Calculated properties

With PET-OMAD-S (machine-learned potential), we obtain for As3SbSeTe5 in No. 8 a bulk modulus B0 of 39 GPa. Calculations on Ta2Nb2C3Si in No. 160 (under uniaxial strain of +0.75% in the [0001] direction) with LDA yield a volume per atom of 12.3 Å3/atom. With PET-OMAD-S (machine-learned potential), we obtain for Sn2Ge3SiN8 in Cm (+1.5% biaxial strain in the (001) plane) a volume per atom of 11.0 Å3/atom. With PET-OMAD-S (machine-learned potential), we obtain for β-InGaO3 (uniaxially strained by -1.5% along [010], zero transverse strain) an E(ε) − E(0) of 2.499 meV atom⁻¹ and a uniaxial normal stress (compression negative) of -4.358 GPa. With r2SCAN+rVV10, we obtain for LuScGa2O6 in No. 164 a theoretical lowest direct band-gap energy E_dir of 3.595 eV. With MACE-MPA-0 (machine-learned potential), we obtain for ilmenite CdSnO3 in R-3 (-1% biaxial strain in the (0001) plane) an E(ε) − E(0) of 2.364 meV atom⁻¹ and an average of the two in-plane principal stresses (tension taken as positive) of -2.817 GPa. With LDA, we obtain for ordered LiTa0.5Nb0.5O3 in No. 123 (remark: doubtful) a direction-averaged hole mass mh (harmonic mean) of 1.759 m_e. Calculations on ScAlN2 in P4/mmm (-0.8% biaxial strain in the (110) plane) with GW (G₀W₀@PBEsol) yield a theoretical lowest direct band-gap energy E_dir of 1.764 eV. Calculations on Ga4N2PAs in Pm (+2.4% biaxial strain in the (010) plane) with PBEsol yield a volume per atom of 16.5 Å3/atom. Calculations on ordered MoS0.25Se1.75 in No. 8 (3 GPa) with PBE+D3(BJ) yield an a of 25.21 angstrom, a b of 3.230 angstrom, a c-axis lattice parameter of 5.592 angstrom, a ρ of 7.244 g/cm3, an average nearest-neighbour interatomic distance of 2.483 angstrom and a d_min(S–first shell) of 2.393 angstrom. With PET-MAD-S 1.6 (machine-learned potential), we obtain for 9R Li in R-3m (-1% uniaxial strain along [0001]) a lowest q = 0 optical phonon frequency ν_opt (minus sign if imaginary) of 116.1 cm⁻¹. With PET-OMat-S (machine-learned potential), we obtain for GaAs in P63/mmc a volume per atom of 19.7 Å3/atom. As measured, GaAs (F-43m) has a volume of 22.59 Å³/atom (diffraction). With PBEsol, we obtain for Ba2H3NO6 in No. 189 (biaxial ε∥ = +1.2%, (0001) plane) a volume per atom of 13.1 Å3/atom. Experimentally, unstrained Ba2H3NO6 (P-62m) has a volume of 13.09 Å³/atom (150 K, diffraction). Calculations on an ultrathin sheet of GdYBr6 (ε_biax = +0.5% in plane) with PBE yield an IP of 7.56 eV. Calculations on Mg3SSeTe in P3m1 with PBEsol yield a lowest q = 0 optical phonon frequency ν_opt (minus sign if imaginary) of 37.32 cm⁻¹, a relative permittivity εr (electronic contribution, averaged over directions) of 4.949 and a mean long-wavelength refractive index of 2.225. Calculations on Ta2NbC3 in Immm with AM05 yield a theoretical energy band gap of 0.00 eV. With rigid-ion Morse (force field), we obtain for ScAlO3 perovskite (biaxial ε∥ = -1.5%, (010) plane) an E(ε) − E(0) of 5.867 meV atom⁻¹ and an average of the two in-plane principal stresses (tension taken as positive) of -6.721 GPa. Calculations on t-Te with RPBE+D3 yield a bulk modulus B0 of 23 GPa. As measured, Te (P3121) has a bulk modulus of 23 GPa (measurement temperature between 1 and 300 K). Calculations on La4Sb3 in I-43d (-1.6% uniaxial strain along [111]) with PW91 yield a density of states N(E) averaged over approximately EF ± 0.4 eV of 0.886 states/eV per atom. With r2SCAN+rVV10, we obtain for Ga2CCl2 in No. 164 a theoretical energy band gap of 0.19 eV. Calculations on TlAlSSe in No. 160 (+2.25% biaxial strain parallel to (0001), zero out-of-plane strain) with PET-OMat-S (machine-learned potential) yield a lowest q = 0 optical phonon frequency ν_opt (minus sign if imaginary) of 32.85 cm⁻¹. Calculations on Na3SbS4 in No. 217 (under uniaxial strain of -1% in the [111] direction) with rev-vdW-DF2 yield a theoretical lowest direct band-gap energy E_dir of 1.671 eV. Calculations on LaYO3 in No. 12 with r2SCAN yield a theoretical lowest direct band-gap energy E_dir of 4.620 eV. With rigid-ion Morse (force field), we obtain for SrCaZr2O6 in I-42m (+1% uniaxial strain along [001]) an E(ε) − E(0) of 1.709 meV atom⁻¹ and a uniaxial normal stress (compression negative) of 3.925 GPa.